Simulation summary

orthorhombic Zr-W compound Zr₃W (Immm) by PBEsol => atomic volume 20.3 Å³/atom
epsilon-ditungsten carbide, +1.6% [0001] uniaxial strain by AM05 => atomic volume 12.4 Å³/atom
CsCl-type plutonium monosulfide by r2SCAN => atomic volume 20.7 Å³/atom [lab value: PuS (Fm-3m): volume = 21.21 Å³/atom (diffraction)]
CuIrI6 (C2/m) by rev-vdW-DF2 => atomic volume 32.0 Å³/atom
monoclinic C₂₁H₁₂OSe₂ (P2/c) by MACE-MPA-0+D3(BJ) (machine-learned potential) (remark: doubtful: it relaxed to a cell whose proportions differ from the given one's by over 8%) => atomic volume 11.4 Å³/atom
1T-Li₂NiO₂, spin-parallel state by PBEsol => atomic volume 8.2 Å³/atom [lab value: Li2NiO2 (Immm): volume = 9.39 Å³/atom (diffraction)]
rhombohedral Ge₄Sb₂S₇ (R3̄m) by rev-vdW-DF2 => atomic volume 21.6 Å³/atom
HfVMoGa4 (I-4m2) by r2SCAN => atomic volume 15.5 Å³/atom
Mo3ReS6Te2 (Imm2), -0.75% biaxial strain in the (010) plane by r2SCAN+D3(BJ) => atomic volume 19.4 Å³/atom
cubic Ta-Co compound TaCo₂ (Fd3̄m), ε_biax = -1.5% in the (001) plane by PET-OMat-S (machine-learned potential) => atomic volume 12.4 Å³/atom [lab value: unstrained TaCo2 (Fd-3m): volume = 12.59 Å³/atom (diffraction)]
cubic lanthanum nitride (LaN₂) (Fm3̄m) by r2SCAN-L => atomic volume 16.6 Å³/atom
hexagonal Hf₃Ti₃CoSeS (P6̄), ε_biax = +0.8% in the (0001) plane by PET-OMAD-S (machine-learned potential) => atomic volume 16.1 Å³/atom